At the PBE+D4 level, the (110) surface of zinc-blende GaP (F-43m) (7.7 Å film) shows a calculated lowest direct bandgap of 1.819 eV. When bulk GaP (F-43m) is measured, the smallest direct gap is 2.78 eV (E0 end point of the alloy series).
At the HSE06@PBE level, the (110) surface of Ga2Al2PN3 (Fmm2) (11.9 Å film) shows a calculated lowest direct bandgap of 1.840 eV.
At the hybrid DFT (HSE06) level, the (11$\bar{2}$0) surface of ordered Mg$_{0.5}$Zn$_{0.5}$O (R3m) (film thickness 8.2 Å) shows a calculated lowest direct bandgap of 3.409 eV. Measurements on Mg0.5Zn0.5O (alloy, P63mc) find a band gap of 4.5 eV (film).
At the HSE06@PBE level, a thin film exposing the (11$\bar{2}$0) face of ordered Ga$_{0.6}$Al$_{0.4}$Sb (approx. thickness: 9 Å, orientation: {110} (parent cubic basis), substitution: Bi for outermost Sb) shows a calculated lowest direct bandgap of 1.284 eV.